tetragonal Sr3Pt3H8 (P4/mmm) by a learned potential, on a structure that the potential relaxed and DFT didn't => volume by a learned potential, on a structure that it relaxed and DFT didn't 11.67 Å³ per atom, formation energy by a learned potential, on a structure that it relaxed and DFT didn't -0.530 eV per atom, energy above rivals by a learned potential, on a structure that it relaxed and DFT didn't 80 meV per atom
tetragonal CrHf2N2 (I4/mmm) by a learned potential, on a structure that the potential relaxed and DFT didn't => volume by a learned potential, on a structure that it relaxed and DFT didn't 12.27 Å³ per atom, formation energy by a learned potential, on a structure that it relaxed and DFT didn't -1.396 eV per atom, energy above rivals by a learned potential, on a structure that it relaxed and DFT didn't 128 meV per atom
monoclinic SrHf2O5 (P2_1/c) by a learned potential, on a structure that the potential relaxed and DFT didn't => volume by a learned potential, on a structure that it relaxed and DFT didn't 11.50 Å³ per atom, formation energy by a learned potential, on a structure that it relaxed and DFT didn't -3.721 eV per atom, energy above rivals by a learned potential, on a structure that it relaxed and DFT didn't 89 meV per atom
monoclinic Sc4FeSi (P2_1/m) by a learned potential, on a structure that the potential relaxed and DFT didn't => volume by a learned potential, on a structure that it relaxed and DFT didn't 19.50 Å³ per atom, formation energy by a learned potential, on a structure that it relaxed and DFT didn't -0.285 eV per atom, energy above rivals by a learned potential, on a structure that it relaxed and DFT didn't 115 meV per atom
ScSi (Cmmm) by a learned potential, on a structure that the potential relaxed and DFT didn't => volume by a learned potential, on a structure that it relaxed and DFT didn't 18.98 Å³ per atom, formation energy by a learned potential, on a structure that it relaxed and DFT didn't -0.670 eV per atom, energy above rivals by a learned potential, on a structure that it relaxed and DFT didn't 152 meV per atom
orthorhombic V4O9 (Immm) by a learned potential, on a structure that the potential relaxed and DFT didn't => volume by a learned potential, on a structure that it relaxed and DFT didn't 11.16 Å³ per atom, formation energy by a learned potential, on a structure that it relaxed and DFT didn't -2.277 eV per atom, energy above rivals by a learned potential, on a structure that it relaxed and DFT didn't 134 meV per atom; vs experiment: V4O9 (Pnma): volume = 11.76 Å³/atom (diffraction)
monoclinic AgInZrTe4 (P2/m) by a learned potential, on a structure that the potential relaxed and DFT didn't => volume by a learned potential, on a structure that it relaxed and DFT didn't 31.68 Å³ per atom, formation energy by a learned potential, on a structure that it relaxed and DFT didn't -0.456 eV per atom, energy above rivals by a learned potential, on a structure that it relaxed and DFT didn't 171 meV per atom
monoclinic YBeH2BO5 (P2_1) by a learned potential, on a structure that the potential relaxed and DFT didn't => volume by a learned potential, on a structure that it relaxed and DFT didn't 8.02 Å³ per atom, formation energy by a learned potential, on a structure that it relaxed and DFT didn't -2.685 eV per atom, energy above rivals by a learned potential, on a structure that it relaxed and DFT didn't 42 meV per atom
orthorhombic LaMnAlO4 (Pnma) by a learned potential, on a structure that the potential relaxed and DFT didn't => volume by a learned potential, on a structure that it relaxed and DFT didn't 12.85 Å³ per atom, formation energy by a learned potential, on a structure that it relaxed and DFT didn't -3.108 eV per atom, energy above rivals by a learned potential, on a structure that it relaxed and DFT didn't 160 meV per atom
orthorhombic LaAg3Sb2 (Cmcm) by a learned potential, on a structure that the potential relaxed and DFT didn't => volume by a learned potential, on a structure that it relaxed and DFT didn't 23.18 Å³ per atom, formation energy by a learned potential, on a structure that it relaxed and DFT didn't -0.439 eV per atom, energy above rivals by a learned potential, on a structure that it relaxed and DFT didn't 130 meV per atom
tetragonal Hf5Ta9O12H10 (P-4m2) by a learned potential, on a structure that the potential relaxed and DFT didn't => volume by a learned potential, on a structure that it relaxed and DFT didn't 9.99 Å³ per atom, formation energy by a learned potential, on a structure that it relaxed and DFT didn't -1.867 eV per atom, energy above rivals by a learned potential, on a structure that it relaxed and DFT didn't 91 meV per atom
triclinic Pt2ZrSe4 (P-1) by a learned potential, on a structure that the potential relaxed and DFT didn't => volume by a learned potential, on a structure that it relaxed and DFT didn't 22.62 Å³ per atom, formation energy by a learned potential, on a structure that it relaxed and DFT didn't -0.690 eV per atom, energy above rivals by a learned potential, on a structure that it relaxed and DFT didn't 175 meV per atom
orthorhombic Mg2HBO4 (Ama2) by a learned potential, on a structure that the potential relaxed and DFT didn't => volume by a learned potential, on a structure that it relaxed and DFT didn't 13.74 Å³ per atom, formation energy by a learned potential, on a structure that it relaxed and DFT didn't -2.616 eV per atom, energy above rivals by a learned potential, on a structure that it relaxed and DFT didn't 81 meV per atom
orthorhombic SrCuIn4 (Cmcm) by a learned potential, on a structure that the potential relaxed and DFT didn't => volume by a learned potential, on a structure that it relaxed and DFT didn't 23.69 Å³ per atom, formation energy by a learned potential, on a structure that it relaxed and DFT didn't -0.307 eV per atom, energy above rivals by a learned potential, on a structure that it relaxed and DFT didn't -3 meV per atom
BeB11CAs3 (P1) by a learned potential, on a structure that the potential relaxed and DFT didn't => volume by a learned potential, on a structure that it relaxed and DFT didn't 10.04 Å³ per atom, formation energy by a learned potential, on a structure that it relaxed and DFT didn't -0.022 eV per atom, energy above rivals by a learned potential, on a structure that it relaxed and DFT didn't 188 meV per atom
Mn2Pd2B (P4/mmm) by a learned potential, on a structure that the potential relaxed and DFT didn't => volume by a learned potential, on a structure that it relaxed and DFT didn't 13.92 Å³ per atom, formation energy by a learned potential, on a structure that it relaxed and DFT didn't -0.110 eV per atom, energy above rivals by a learned potential, on a structure that it relaxed and DFT didn't 343 meV per atom